Simulation summary

rhombohedral SnSi3CGe3 in R3m | GFN1-xTB (tight binding) (remark: without LO-TO splitting) | top optical phonon 762 cm-1
InSb in Cmcm, +3.6% biaxial strain in the (010) plane | r²SCAN (remark: doubtful: the k-mesh, or the interpolation on it, may be too coarse; without LO-TO splitting) | top optical phonon 153 cm-1; vs experiment: unstrained InSb (zincblende, F-43m): highest zone-centre phonon = 179.6 cm⁻¹ (300 K, polarized micro-Raman)
tetragonal Li4OBr2 in I4/mmm, ε_[110] = +1.5%, uniaxial | HSE (remark: without LO-TO splitting) | top optical phonon 539 cm-1
tetragonal H4NI in P4/nmm | r²SCAN+D3(BJ) (remark: without LO-TO splitting) | top optical phonon 3262 cm-1